First-principles data

Within r2SCAN, Mg₄Pb₄S₇Se in C2/m is found to have an a-axis lattice constant of 26.66 Å, a cell parameter along the b axis of 3.949 Å and a c of 6.843 Å.
Ag4Cd2Sn2Te7Se in Cm (middle pair) was studied in HSE06, where its a-axis lattice constant equals 27.35 Å, its cell parameter along the b axis equals 9.131 Å, its c equals 9.070 Å and its d_min(Se–Se) equals 6.540 Å.
Within PBEsol, AuSbTe in C2/m is found to have an a-axis lattice constant of 7.524 Å, a cell parameter along the b axis of 4.226 Å, a c of 9.819 Å, a theoretical density of 9.497 g/cm3, a mean distance to the closest neighbouring atom of 2.759 Å and an avg. distance from Au to its 7 NNs of 2.899 Å.
Within r2SCAN, IrIn3 in Cmcm is found to have an a-axis lattice constant of 3.986 Å, a cell parameter along the b axis of 9.626 Å and a c of 8.716 Å.
Within PBEsol, FeIr3 in P4/mmm is found to have an a-axis lattice constant of 3.767 Å and a c of 3.768 Å.
Within PBEsol, N substituting for O (4-fold site) in ZnVO3 in Cmcm (1 in 18) is found to have an a-axis lattice constant of 5.266 Å, a cell parameter along the b axis of 10.12 Å, a c of 5.174 Å, a mean dopant–neighbour distance over the 4 closest atoms of 1.938 Å and a volume change per atom of -0.266 %.
Within r2SCAN, a Bi-for-Si substitution (4-fold site) in Ca₂Cu₄MgSi₃ in P4̄m2 (on 1 of 12 sublattice sites) is found to have an a-axis lattice constant of 4.103 Å, a c of 10.24 Å, a mean dopant–neighbour distance over the 4 closest atoms of 2.743 Å and a volume change per atom of 2.545 %.
Within r2SCAN, Au4In3SnSb4 in Cm is found to have an a-axis lattice constant of 8.077 Å, a cell parameter along the b axis of 4.677 Å and a c of 16.30 Å.
A Zn-for-In substitution in InPtRh₂ in P4/mmm (on 1 of 8 sublattice sites) was studied in r2SCAN, where its a-axis lattice constant equals 4.011 Å, its c equals 3.799 Å, its mean dopant–neighbour distance over the 12 closest atoms equals 2.739 Å and its volume change per atom equals -1.085 %.
Within r2SCAN, a Pd-for-Pt substitution (next to 6 Al and 3 Zr) in AlPtZr in P6̄2c (on 1 of 12 sublattice sites) is found to have an a-axis lattice constant of 7.095 Å, a c of 7.318 Å, a mean dopant–neighbour distance over the 9 closest atoms of 2.685 Å and a volume change per atom of -0.044 %.
Within r2SCAN, a Pt-for-Sn substitution in A15 niobium-three-tin (on 1 of 8 sublattice sites) is found to have an a-axis lattice constant of 5.286 Å, a mean dopant–neighbour distance over the 12 closest atoms of 2.917 Å and a volume change per atom of -1.026 %.
Within r2SCAN, W substituting for V (9-fold site) in MgV4O10 in Amm2 (1 in 12) is found to have an a-axis lattice constant of 11.25 Å, a cell parameter along the b axis of 3.639 Å, a c of 10.10 Å, a d_avg (doped site to nearest atom) of 1.724 Å and a volume change per atom of 2.356 %.
Ni substituting for Rh in VRh in P4/mmm (1 in 16) was studied in r2SCAN, where its a-axis lattice constant equals 2.703 Å, its c equals 3.639 Å, its mean dopant–neighbour distance over the 12 closest atoms equals 2.620 Å and its volume change per atom equals -0.776 %.
A Cl-for-S substitution (site 3 of 5) in Hf₃S₅Te in P3m1 (on 1 of 20 sublattice sites) was studied in r²SCAN+D3(BJ), where its a-axis lattice constant equals 3.671 Å, its c equals 18.20 Å, its mean dopant–neighbour distance over the 3 closest atoms equals 2.674 Å and its volume change per atom equals -0.168 %.
Within PBEsol, a vanadium-for-Mn substitution (14-fold site) in Fe₄Mn₈Y in Immm (on 1 of 16 sublattice sites) (remark: doubtful) is found to have an a-axis lattice constant of 4.604 Å, a cell parameter along the b axis of 8.139 Å, a c of 8.129 Å, a d_avg (doped site to nearest atom) of 2.226 Å and a volume change per atom of 0.156 %.
Within HSE06, ScNbO4 in C2/m is found to have an a-axis lattice constant of 12.85 Å, a cell parameter along the b axis of 3.889 Å, a c of 6.831 Å, a theoretical density of 4.107 g/cm3, a mean distance to the closest neighbouring atom of 1.922 Å and an angle between the a and c axes of the conventional cell of 107.0 deg.
Ni substituting for Pt (6-fold site) in PuPt5 in F-43m (1 in 20) was studied in PBEsol (remark: not the ground state; doubtful: a label or description may not fit the structure that was computed), where its a-axis lattice constant equals 7.388 Å.
A Si-for-P substitution in Al₅P₂Sb₃ in I4̄m2 (on 1 of 10 sublattice sites) was studied in r2SCAN, where its a-axis lattice constant equals 4.166 Å, its c equals 29.61 Å, its mean dopant–neighbour distance over the 4 closest atoms equals 2.472 Å and its volume change per atom equals 0.458 %.
A Br-for-Se substitution (site 1 of 4) in 4Ha-tantalum(IV) selenide (on 1 of 24 sublattice sites) was studied in r²SCAN+D3(BJ), where its a-axis lattice constant equals 3.447 Å, its c equals 25.67 Å, its mean dopant–neighbour distance over the 3 closest atoms equals 2.676 Å and its volume change per atom equals -0.058 %.
wolframite-type MgWO4 in P2/c was studied in r2SCAN, where its a-axis lattice constant equals 4.680 Å, its cell parameter along the b axis equals 5.683 Å and its c equals 4.936 Å. In experiments on it, a = 4.689, b = 5.675, c = 4.929 Å (on the paper's own axes).
MoNiP₂Sr in I4̄m2 was studied in PBEsol, where its a-axis lattice constant equals 3.895 Å, its c equals 11.82 Å, its theoretical density equals 5.633 g/cm3, its mean distance to the closest neighbouring atom equals 2.505 Å and its shortest interatomic distance equals 2.323 Å.
An As-for-S substitution (next to 3 Ti) in a sheet of S₁₀Sn₂Ti₂Zr (on 1 of 30 sublattice sites) was studied in r2SCAN, where its a-axis lattice constant equals 3.594 Å, its cell parameter along the b axis equals 31.13 Å, its geometric thickness (center to center of the outermost atoms) equals 3.309 Å, its mean dopant–neighbour distance over the 3 closest atoms equals 2.631 Å and its per-atom area change ΔA/A0 equals -0.314 %.
Within PBEsol, a Pt-for-Ni substitution (4-fold site) in Ni₂S₄V in Imma (on 1 of 8 sublattice sites) is found to have an a-axis lattice constant of 6.463 Å, a cell parameter along the b axis of 6.915 Å, a c of 9.510 Å, a mean dopant–neighbour distance over the 4 closest atoms of 2.278 Å and a volume change per atom of 1.516 %.
Within r2SCAN, Heusler Co₂GaHf is found to have an a-axis lattice constant of 5.987 Å. When Co2GaHf (Fm-3m) is measured, a = 6.032 Å.